When GaAuBa (space group No. 198) is calculated with DFT-r2SCAN, the crystal density is 7.93 g/cm³, the energy above the convex hull of competing phases is -42 meV atom⁻¹, the E_coh is 3.50 eV/atom and the electronic DOS g(EF) is 0.23 per eV per atom.

We ran r²SCAN+U, for one domain at 0 K on V2AlBa2F11 (space group No. 145) and found that its absolute value of the piezoelectric charge constant d33 along the c axis is 20.5 pC/N.

When CrVO4-type vanadium(III) phosphate (space group No. 63) (temperature: 600) is calculated with Boltzmann equation in the hybrid HSE06 (remark: without scattering by spins), the average κL at 600 K (HSE06, BTE) is 9.78 W/m-K, the κL along the lowest-κ direction at 600 K (HSE06, BTE) is 8.78 W/m-K and the κL anisotropy (max/min) at 600 K from the HSE06 phonon BTE is 1.32.

We ran r²SCAN+U on In2V2O7 (space group C2/m) and found that its formation energy per atom is -2.20 eV/atom.

We ran DFT-HSE06 on BeGeAs2 (space group I-42d) (temperature: 300) and found that its HSE06 κph(300 K) along the crystallographic c axis from the Peierls–Boltzmann equation is 49.99 W/m-K.

We ran DFT-HSE06 on Bi3ScO6 (space group R-3) and found that its maximum phonon frequency ω_max at Γ (HSE06, no NAC) is 648 1/cm, its maximum IR mode intensity calculated with HSE06 is 1670 km/mol per formula unit, its summed intensity of all IR-active modes per unit volume with the HSE06 hybrid functional is 65.25 km/mol per Å³ and its HSE06-calculated ratio of the strongest infrared line's strength to the summed strength of all lines is 16 %.

We ran r²SCAN+rVV10 on α-mercury sulfide and found that its bulk modulus B0 is 25 GPa. Experiment gives HgS (P3221) a bulk modulus of 19.4 GPa (powder, high-pressure X-ray diffraction to 20 GPa).

When Ca2Ge3O8 (space group No. 12) is calculated with DFT-r2SCAN, the crystal density is 4.68 g/cm³, the energy above the convex hull of competing phases is 18 meV atom⁻¹ and the E_coh is 5.33 eV/atom.

We ran DFT-r2SCAN on the V-phase Ni4Ti4Si7(301) surface (without spin polarization) and found that its E_vac − EF is 4.70 eV.

We ran Boltzmann equation in PET-MAD, on a structure that the potential relaxed and DFT didn't on Mg3TeO6 (space group R-3) (temperature: 300) and found that its relative coherence contribution to the lattice thermal conductivity at room temperature (BTE, machine-learned potential) is 7.87 %, its fraction of the scattering of heat-carrying phonons arising from four-phonon (4ph) processes at room temperature in a Boltzmann transport calculation with a machine learning interatomic potential (MLIP) is 5.7 %, its cutoff MFP giving half of the total lattice thermal conductivity at room temperature by the BTE with a machine-learned force field is 36.0 nm, its phonon thermal conductivity along a at room temperature from the BTE with MLIP force constants is 8.04 W/m-K, its lattice thermal conductivity along the b axis at room temperature from the Boltzmann transport equation with a machine-learning potential is 8.04 W/m-K and its lattice contribution to the c-axis thermal conductivity at room temperature from Boltzmann transport theory with a machine learning potential (MLP) is 7.17 W/m-K.

We ran HSE06 with spin-orbit coupling where it matters, at 300 K on In5TlS8 (space group No. 8) and found that its m*_DOS,h (HSE06) is 3.17 m_e.

We ran r²SCAN+rVV10 on rock-salt strontium selenide and found that its maximum directional lattice thermal conductivity at room temperature from the Boltzmann transport equation with r2SCAN is 17.67 W/m-K.

We ran DFT-r2SCAN on rock-salt holmium nitride (remark: 4f moments left out) and found that its magnetic moment per atom is 0.00 μB/atom. Experimentally, it has a saturation moment per atom of 4.6 μB (0 K).

When telluropalladinite (Pd9Te4) is calculated with DFT-r2SCAN, the magnetic moment per atom is 0.00 μB/atom.

When yttrium heptatantalate (YTa7O19) (space group No. 188) is calculated with Boltzmann equation in r²SCAN, the coherence fraction κC/(κP + κC) at room temperature from r2SCAN BTE calculations is 32.09 % and the mean phonon Γ/ω at room temperature (r2SCAN BTE) is 4.36 %.

When InY5Te4 (space group No. 87) is calculated with r²SCAN+rVV10, the modulus of rigidity is 35 GPa and the modulus of elasticity is 89 GPa.

When CaTlCsO3 (space group No. 63) is calculated with r²SCAN0, the calculated smallest direct gap is 3.74 eV, the crystal density is 6.48 g/cm³ and the energy above the convex hull of competing phases is 6 meV atom⁻¹.

We ran r²SCAN+U, quasi-harmonic to first order on Na4ZnO3 (space group Cc) and found that its directionally averaged coefficient of linear thermal expansion αL at room temperature from r2SCAN+U is 17.1 ×10⁻⁶ K⁻¹, its mean αL (r²SCAN+U, 300–1000 K) is 19.1 ×10⁻⁶ K⁻¹, its average Grüneisen parameter at room temperature (r2SCAN+U) is 1.05 and its r2SCAN+U thermal pressure coefficient at room temperature is 2.53 MPa/K.

When half-Heusler MgNiSb (space group F-43m) is calculated with DFT-PBEsol, the formation energy per atom is -0.42 eV/atom.

When 4H-zinc sulphide (space group No. 186) is calculated with DFT-r2SCAN, the electronic contribution to the dielectric constant from r2SCAN is 5.41. When ZnS (phase not stated) is measured, the electronic permittivity is 5.

When the (130) surface of CaCuCd2 (space group Cmcm) is calculated with DFT-r2SCAN, the surface formation energy is 0.83 J m⁻².

When Mg3Se2S (space group No. 9) (temperature: 300, mass of: Mg, mass: 60.0) is calculated with Boltzmann equation in r²SCAN, with Mg's mass set to 60, the four-phonon contribution to the total scattering rate of heat-carrying phonons at room temperature with one element's mass modified (BTE, r2SCAN) is 10.4 %, the phonon MFP at 50% κL accumulation at room temperature from the r2SCAN BTE with the atomic mass of one element modified is 104.2 nm, the BTE-calculated LTC along the a axis at room temperature using r2SCAN with one element assigned a different mass is 11.72 W/m-K, the b-axis lattice thermal conductivity at room temperature (BTE, r2SCAN) with the atomic mass of one element changed is 10.32 W/m-K and the c-axis lattice thermal conductivity at room temperature from the Boltzmann transport equation in r2SCAN with the atomic mass of one element altered is 11.57 W/m-K.

When TaAlSrO5 (space group No. 15) is calculated with DFT-HSE06, the calculated band gap is 5.54 eV.

When Al2Ag3Ba (space group No. 191) is calculated with r²SCAN+rVV10, the bulk modulus B0 is 69 GPa.

When CdCu2GeTe2S2 (space group No. 5) (temperature: 600, bands: hse06, carriers: holes, doping: 19) is calculated with perturbation theory (r²SCAN), the electronic relative permittivity εel provided to AMSET is 11.1.

When Ga4TeSe3 (space group Cm) is calculated with r²SCAN+rVV10, the modulus of rigidity is 18 GPa and the modulus of elasticity is 46 GPa.

When ordered CdGe0.5Si0.5As2 (space group No. 82) is calculated with r²SCAN+rVV10, the crystal density is 5.34 g/cm³, the energy above the convex hull of competing phases is 0 meV atom⁻¹ and the E_coh is 3.13 eV/atom.

We ran an independent-particle absorption spectrum (r²SCAN+rVV10, shifted to HSE06's gap) on KCuZnTe2 (space group I-4m2) and found that its calculated offset of the absorption edge above Eg is 0.47 eV, its 589 nm birefringence is 0.036 and its refractive index at a wavelength of 589 nm is 2.85.

We ran DFT-PBEsol on ScZrOs2 (space group Fm-3m) and found that its intrinsic resistivity at 300 K is 5.2 μΩ-cm.

When ordered Sn0.25Ge0.75Te (space group No. 160) is calculated with Meep, on r²SCAN+rVV10 with the gap of HSE06, the wire-grid PER at 248 nm is 17.6 dB and the wire-grid polarizer transmittance at 248 nm is 45 %.

We ran r²SCAN+rVV10 on rhombohedral antimony (space group No. 166) and found that its volume is 30.8 Å³ per atom. In experiments on it, the volume is 30.14 Å³/atom (diffraction).

We ran r²SCAN+rVV10 on the (13-41) facet of sulfur (S) (space group No. 148) and found that its surface formation energy is 0.19 J m⁻².